Calculated properties

At the DFT (PBEsol) level, GeSi2O6 [C222, No. 21] (+3% strain along the [001] axis, no transverse cell relaxation) shows an energy relative to the unstrained cell of 6.572 meV/atom and a uniaxial stress, positive in tension of 4.765 GPa.
At the revPBE level, rock-salt SrSe shows a mean electron mass of 0.38 m_e.
According to SevenNet-0+D3(BJ) (machine-learned potential), Mg2Zn5STe6 [R3m] has an elastic constant C44 of 11.26 GPa.
According to mBJ, Ba2SrTi3O9 [Amm2, No. 38] (under biaxial strain of -1.5% in the (001) plane) has a theoretical smallest direct gap of 3.189 eV.
At the DFT-LDA level, L11 PdPt shows a density of states within about 0.2 eV of the Fermi level of 1.787 states/eV per atom and a mean Fermi velocity of 3.595 10⁵ m/s.
At the DFT-LDA level, bct Sn [I4/mmm] shows a volume of 25.8 Å³/atom. Measurements on it find a volume of 29.51 Å³/atom (diffraction).
At the DFT (PBE) level, Li2MnF6 [P-31c, No. 163] (antiferromagnetic order between adjacent (0001) planes) shows a largest spin moment on one atom of 2.717 μB and an energy relative to the ferromagnetic start of 0.39 meV per Mn atom.
According to DFT (PBEsol), InGaO3 [R3c] has a volume of 11.1 Å³/atom. As measured, InGaO3 (P63/mmc) has a volume of 11.42 Å³/atom (diffraction).
According to r2SCAN meta-GGA, Li2RhAl [F-43m, No. 216] ([110] axis strained uniaxially by +1.2%) has a density of 4.494 g/cm³, a mean distance to the nearest neighbour of 2.570 Å, a shortest distance from Li to its first shell of neighbours of 2.567 Å, a longest distance from Li to its first shell of neighbours of 2.601 Å and a mean transverse strain of -0.300 %.
At the DFT (PBE) level, Cd2SeTe [P-4m2, No. 115] (remark: doubtful: it includes the strain energy of another functional's geometry) shows an energy of formation of -0.52 eV/atom.
According to r2SCAN meta-GGA, CrFeB2 [Pmc21, No. 26] has a net moment of 0.95 μB/atom.
According to DFT (PBE), Hf3Zr3RuN7 [I4mm, No. 107] has a density of states within about 0.4 eV of the Fermi level of 0.357 states/eV per atom.